According to DFT-PBEsol, SrRuTeO6 (P312) (-1.6% uniaxial strain along [0001]) (remark: doubtful: the gap is so narrow that the bands may be crossed or inverted) has a computed bandgap energy of 0.02 eV.

At the DFT (LDA) level, ZrCo3B (Pm-3m) (on the lattice of ZrRh3B) shows a net spin moment of 0.00 Bohr magnetons per atom.

At the WC level, NiCuTe (F-43m) shows a D(E) averaged from about 0.2 eV below to about 0.2 eV above E_F of 0.506 states/eV per atom and an avg. Fermi velocity v_F of 6.081 10⁵ m/s.

At the r²SCAN+D3(BJ)-ATM level, orthorhombic AgSSeY (No. 35) (uniaxially strained by +2.25% along [010]) shows a lowest zone-center optical phonon frequency (negative if imaginary) of 31.32 cm⁻¹.

According to DFT-r2SCAN, MnReRh4Al6 (I4/mmm) has a crystal density of 8.389 g/cm³, an average nearest-neighbour interatomic distance of 2.584 Å, a lattice constant a of 4.199 Å, a lattice constant c of 18.30 Å, a mean nearest-neighbour (NN) distance of manganese for a coordination number of 8 of 2.625 Å and a mean nearest-neighbour (NN) distance of rhenium for a coordination number of 8 of 2.625 Å.

At the PET-OMat-S (machine-learned potential) level, W2MoSnC4 (P3m1) shows a formation energy per atom of 0.53 eV/atom.

According to r²SCAN+SOC, monoclinic ordered HgSe0.5S0.5 (No. 12) has a computed bandgap energy of 0.43 eV.

At the DFT-r2SCAN level, rhombohedral ordered Mg0.5Hg0.5O (No. 166) (uniaxially strained by -1% along [1-100]) shows a lowest zone-center optical phonon frequency (negative if imaginary) of 129.2 cm⁻¹.

According to WC, tetragonal CaCd4Zn2 (No. 139) has an atomic volume of 19.9 Å³ per atom.

According to SG4, rhombohedral BBa2IN2 (No. 166) has a formation energy per atom of -1.28 eV/atom.

According to DFT-HSE06, D022 VPd3 (I4/mmm) (-1% biaxial strain in the (001) plane) (remark: doubtful: the run may have ended in a false, metastable or unconverged electronic or spin state) has an atomic volume of 14.4 Å³ per atom. Experimentally, unstrained VPd3 (I4/mmm) has a volume of 14.34 Å³/atom (diffraction).

According to DFT (LDA), Ni2Ge (P63/mmc) (+1% biaxial strain in the (0001) plane) has a D(E) averaged from about 0.2 eV below to about 0.2 eV above E_F of 0.584 states/eV per atom, a ΔE vs. the undeformed cell of 3.185 meV per atom and a mean in-plane stress (negative in compression) of 4.606 GPa.

According to DFT-PBEsol, tetragonal Mo5Nb2Ta (No. 139) (-1% (001) biaxial strain) has a lowest zone-center optical phonon frequency (negative if imaginary) of 134.8 cm⁻¹.

According to DFT-PBEsol, monoclinic Cs2S3Si (No. 12) has an atomic volume of 32.4 Å³ per atom.

According to DFT-r2SCAN, trigonal CdF6InMo (No. 149) has a lowest zone-center optical phonon frequency (negative if imaginary) of 51.87 cm⁻¹.

At the PET-MAD-S 1.6+D3(BJ) (machine-learned potential) level, monoclinic Ba2LaNbO6 (No. 12) (uniaxially strained by +2% along [010]) shows an atomic volume of 16.1 Å³ per atom. Experiment gives unstrained Ba2LaNbO6 (C2/m) a volume of 15.61 Å³/atom (300 K, diffraction).

At the optB88-vdW level, monoclinic In3MgSc2 (No. 10) shows a D(E) averaged from about 0.4 eV below to about 0.4 eV above E_F of 0.653 states/eV per atom.

According to DFT-PBEsol, monoclinic Nb2O5 (No. 12) (uniaxially strained by +2% along [001]) has a lowest zone-center optical phonon frequency (negative if imaginary) of 86.92 cm⁻¹, a one-third of the trace of the high-frequency dielectric tensor of 4.225 and a n_∞ (orientational average) of 2.055. Measurements on unstrained Nb2O5 (B, C2/c) find a refractive index of 2.64 (at 632.8 nm).

At the PET-OMAD-S (machine-learned potential) level, monoclinic MoS3SeSn (No. 12) shows an atomic volume of 22.1 Å³ per atom.

At the PET-OMAD-S (machine-learned potential) level, trigonal AlN6Sc5 (No. 164) shows an incompressibility of 203 GPa.

According to DFT-PBEsol, half-Heusler GeHfPt has an incompressibility of 166 GPa.

At the DFT (LDA) level, hexagonal PbSc2 (No. 194) shows an atomic volume of 22.0 Å³ per atom.

According to DFT-HSE06, tetragonal AlCuSe4Sn (No. 82) (+2% (001) biaxial strain) has an atomic volume of 25.9 Å³ per atom.

According to rVV10, trigonal ClH2I3Y2 (No. 156) has an incompressibility of 30 GPa.

According to DFT-HSE06, cubic AlZn3 (No. 221) (remark: doubtful: it includes the strain energy of another functional's geometry) has a formation energy per atom of 0.05 eV/atom.

At the MACE-MPA-0 (machine-learned potential) level, wurtzite CdO (uniaxially strained by +2% along [1-100]) (remark: without LO-TO splitting) shows a highest optical phonon frequency at Γ of 412 cm⁻¹. Experiment gives unstrained CdO (rocksalt, Fm-3m) a highest zone-centre phonon of 262 cm⁻¹ (infrared measurements).

At the DFT-r2SCAN level, ZrS2 (C2/m) shows an incompressibility of 51 GPa. Experimentally, ZrS2 (P-3m1) has a bulk modulus of 32.7 GPa (powder, synchrotron XRD without pressure medium).

According to DFT (LDA), cubic Al2Li (No. 225) has a lowest zone-center optical phonon frequency (negative if imaginary) of 210.9 cm⁻¹.

According to DFT-PBEsol, trigonal AlAs3Ga3Sb (No. 156) (remark: without LO-TO splitting) has a highest optical phonon frequency at Γ of 352 cm⁻¹.

At the DFT-PBEsol level, Ca2Rh (I4/mcm) shows an incompressibility of 48 GPa.

According to DFT-PBEsol, trigonal CN4Zr2 (No. 164) has a hole conductivity effective mass (directional harmonic mean) of 2.625 m_0, a Hill shear modulus of 33.37 GPa, a VRH Young's modulus of 93.96 GPa, an elastic stiffness coefficient c11 of 230.2 GPa and an elastic stiffness coefficient c12 of 146.8 GPa.

At the DFT-r2SCAN level, tetragonal CaCsH4K (No. 107) shows a formation energy per atom of -0.43 eV/atom.